Computed values

Within TASK, Ti4O7 (space group P-1) (on the r2SCAN+U structure) is found to have a theoretical direct gap E_g^dir of 0.23 eV. Experiment gives CdSiO3 (P21/c) a band gap of 5.1 eV (powder, 10 K, synchrotron UV-VUV luminescence excitation edge). CdSiO3 (space group P21/c) was studied in HSE06+D3, where its theoretical electronic band gap equals 4.5 eV. In the lab, NdTe2 (P4/nmm) shows a volume of 29.30 Å³/atom (diffraction). Within LAK, tetragonal neodymium ditelluride (space group #129) is found to have a mean atomic volume of 33 Å³ per atom. In experiments on TbMnO3 (Pnma), the static permittivity is 16.27 (single crystal, along a, 300 K, infrared reflectivity). TbMnO3 (space group Pnma) was studied in HSE06+D3, where its static relative permittivity equals 16.